Calculated properties

Crystal	Symmetry	System	measured	Functional	Result
half-Heusler GaLiSi	-	-	a = 6.091 Å (diffraction)	r²SCAN	unit cell dimension a 5.830 angstrom; D_calc 3.512 g/cm³; mean nearest-neighbour (NN) spacing 2.524 angstrom; minimum atomic pair distance r_min 2.524 angstrom
AsTi2	I4/mmm, #139	(001) slab, 21.1-Å-thick slab	-	r²SCAN	surface energy σ 1.68 J m-2
Ta2W3	R-3m, #166	(10-11) slab, 15.0-Å-thick slab	-	r²SCAN+SOC	density of states within about 0.2 eV of the Fermi energy 0.620 states/eV per atom
CrN	P63/mmc	(11-20) surface, 4.0 Å film	-	r²SCAN	density of states within about 0.2 eV of the Fermi energy 0.713 states/eV per atom